* boron arsenide [P63/mmc]: r2SCAN (remark: doubtful: the gap is so narrow that the bands may be crossed or inverted) theoretical band gap 0.07 eV; vs experiment: BAs (cubic, F-43m): band gap 1.81 eV
* SnSSe, 2D slab, under an in-plane biaxial strain of -1.2%: rev-vdW-DF2 theoretical band gap 0.82 eV
* 1T-titanium ditelluride [P-3m1], (0001) biaxial strain, ε = +2%: LDA N(E) within ~0.2 eV of E_F 0.488 states/eV per atom, ⟨v_F⟩ 4.111 10⁵ m/s, strain energy 6.816 meV/atom, ⟨σ_∥⟩ (tension positive) 2.152 GPa
* Ta2NbN3 [Cm], -2.4% biaxial strain in the (001) plane: LDA V/N 10.1 Å3/atom
* CaHf2O5 [Cmcm]: PBE (remark: doubtful: it includes the strain energy of another functional's geometry) ΔE_f -3.48 eV atom⁻¹
* rock-salt hafnium nitride [Fm-3m]: PBE incompressibility 270 GPa; vs experiment: bulk modulus 260 GPa
* W6Nb [Fmmm]: PBEsol V/N 15.9 Å3/atom
* GaIn2As3 [I-4m2]: MACE-MPA-0 (machine-learned potential) ΔE_f -0.26 eV atom⁻¹
* Sc4MnPb [F-43m]: PBE net spin moment 0.05 μ_B/atom
* In3GaSc2N6 [Cm], (100) biaxial strain, ε = -3%: PBEsol electron effective mass 0.20 m_0
* Ba4SbNbS8 [C2/m], +1.2% uniaxial strain along [010]: PBE lattice parameter a 16.55 Å, lattice constant b 5.022 Å, lattice parameter c 10.02 Å, ρ_calc 4.273 g/cm^3, avg. transverse strain ε_T -0.248 %
* Ru7Si4 [P-6m2]: WC ΔE_f -0.20 eV atom⁻¹